Calculated properties

DFT-PBEsol run on ZnAsP (C2) finished: ΔE_f = 0.10 eV atom⁻¹
DFT-r2SCAN run on C40 TiSi2 (P6222), +2% biaxial strain in the (10-10) plane finished: c = 6.693 Å, crystal density = 3.979 g/cm^3, nearest-neighbor distance averaged over all atoms = 2.606 Å, min. Si–1NN distance = 2.594 Å, distance from silicon to the furthest atom in its first coordination sphere = 2.811 Å, perpendicular strain ε_⊥ along the (10-10) normal = -0.489 % [lab value: TiSi2 (P6422): a = 4.69, c = 6.49 Å (film, Bragg-Brentano X-ray diffraction); unstrained TiSi2 (orthorhombic, Fddd): density 4.13 g/cm³ (X-ray density)]
DFT-PBEsol run on NaLi2LuP2 (P-3m1) finished: conduction-band effective mass = 0.41 m0
DFT-HSE06 run on Ba3Mg6Pt3Ag2Au (Fmm2) (remark: doubtful: the average over energy may be far from the value at the Fermi level itself, and can even change the other way) finished: D(E) averaged from about 0.4 eV below to about 0.4 eV above E_F = 0.374 states/eV per atom
G0W0+BSE run on Ca2LaBiO6 (C2/m) (remark: doubtful) finished: E_B of the lowest-lying direct exciton = 0.770 eV, real part of the complex refractive index at 589 nm with excitonic effects = 2.104
DFT-r2SCAN run on HfZrPt2AlBi (I-4), uniaxial strain ε = -2% along [001] finished: theoretical direct gap E_g,dir = 0.955 eV
r²SCAN+D3(BJ) run on C20Br14N4 (P-1), at 3 GPa finished: volume per atom = 16.6 Å^3/atom
DFT-r2SCAN run on Ni2Ge (P4/nmm), +2% biaxial strain in (001), no Poisson relaxation finished: D(E) averaged from about 0.2 eV below to about 0.2 eV above E_F = 0.274 states/eV per atom, total energy per atom referenced to zero strain = 10.51 meV/atom, mean in-plane normal stress in the tension-positive convention = 6.834 GPa
DFT-r2SCAN run on ZnHfO3 (Pnma) finished: volume per atom = 11.2 Å^3/atom
SevenNet-l3i5 (machine-learned potential) run on GdPd2Ga3 (P6/mmm) finished: VRH shear modulus G = 34.07 GPa, Young's modulus (Voigt–Reuss–Hill average) = 92.94 GPa, elastic constant C11 = 158.1 GPa, elastic constant C12 = 87.88 GPa, elastic constant C13 = 84.25 GPa, elastic constant C33 = 200.6 GPa
HSE06+D3 run on AlInSi2Te6 (P312) finished: compression modulus = 23 GPa
DFT-PBEsol run on SrCu2S4 (I41/a) finished: D(E) averaged from about 0.4 eV below to about 0.4 eV above E_F = 0.366 states/eV per atom
PET-OMat-S (machine-learned potential) run on Y3Ga3Zn2N2 (R-3m) finished: ΔE_f = -0.41 eV atom⁻¹
DFT-PBEsol run on BaCa3Te4 (Cmmm) finished: compression modulus = 38 GPa
PBEsol+D3(BJ) run on N (C2/m), pressurized to 1.5 GPa (remark: doubtful) finished: hole eff. mass (directional harmonic avg.) = 3.469 m0
DFT-HSE06 run on ThCr2Si2-type BaPd2As2 (I4/mmm) finished: theoretical E_gap = 0.00 eV [lab value: band gap 0 eV (a metal, no gap)]
DFT-PBEsol run on Mn2Cd5Ga (Pbam) (remark: without LO-TO splitting) finished: ω_max(Γ) = 176 cm^-1
SevenNet-l3i5 (machine-learned potential) run on Hf3O (P-31c) finished: volume per atom = 17.3 Å^3/atom
PET-OMat-S (machine-learned potential) run on Sn2Hg2Se3Te (R3m) finished: volume per atom = 33.3 Å^3/atom
DFT-r2SCAN run on Cr6FeCoB4 (Amm2), +0.8% biaxial strain in the (001) plane finished: unit-cell parameter a = 4.214 Å, unit-cell edge length b = 7.160 Å, c = 7.197 Å, crystal density = 7.187 g/cm^3, nearest-neighbor distance averaged over all atoms = 2.140 Å, min. B–1NN distance = 2.076 Å
PET-OMat-S (machine-learned potential) run on Mo8Ir (I4/mmm) finished: volume per atom = 15.7 Å^3/atom
PBEsol+SOC run on LiCoCl3 (Cmc21), ferromagnetic (001) planes stacked antiferromagnetically (remark: doubtful: it includes the strain energy of another functional's geometry) finished: E − E(FM start) = 0.98 meV per Co atom
DFT (LDA) run on β-PbO2 (P42/mnm), +1% equibiaxial strain in (110) finished: volume per atom = 14.0 Å^3/atom [lab value: unstrained PbO2 (P42/mnm): volume 13.87 Å³/atom (diffraction)]
SevenNet-l3i5 (machine-learned potential) run on Fe3Ni (P2/m), uniaxial strain ε = -1% along [100] finished: total energy per atom referenced to zero strain = 0.963 meV/atom, uniaxial stress (tension positive) = -2.762 GPa
OFR2 run on Fe5Si (C2/m), spins ferromagnetic finished: ΔE_f = -0.16 eV atom⁻¹
DFT-PBEsol run on L12 Fe3Ga (Pm-3m), -0.75% uniaxial strain along [111] finished: volume per atom = 11.6 Å^3/atom [lab value: unstrained Fe3Ga (Pm-3m): volume 12.67 Å³/atom (diffraction)]
SCAN run on YPb3 (Pm-3m) finished: volume per atom = 28.0 Å^3/atom [lab value: volume 28.05 Å³/atom (diffraction)]
WC run on Cs2NaGaBr6 (Fm-3m), in the unit cell of Cs2NaInBr6 finished: theoretical direct gap E_g,dir = 1.457 eV
TASK run on Sb4N6Se (Pnnm) finished: theoretical E_gap = 1.04 eV
DFT-PBEsol run on Sc4AsTeSeS (P2/m) finished: ΔE_f = -1.61 eV atom⁻¹
DFT (LDA) run on C6H6F8O6 (C2/c) finished: hole eff. mass (directional harmonic avg.) = 2.247 m0
EAM (force field) run on NiAl3 (Pmmm), -0.8% biaxial strain in the (001) plane finished: wavenumber of the lowest-lying optical phonon at the Brillouin zone centre (negative if imaginary) = 164.0 cm^-1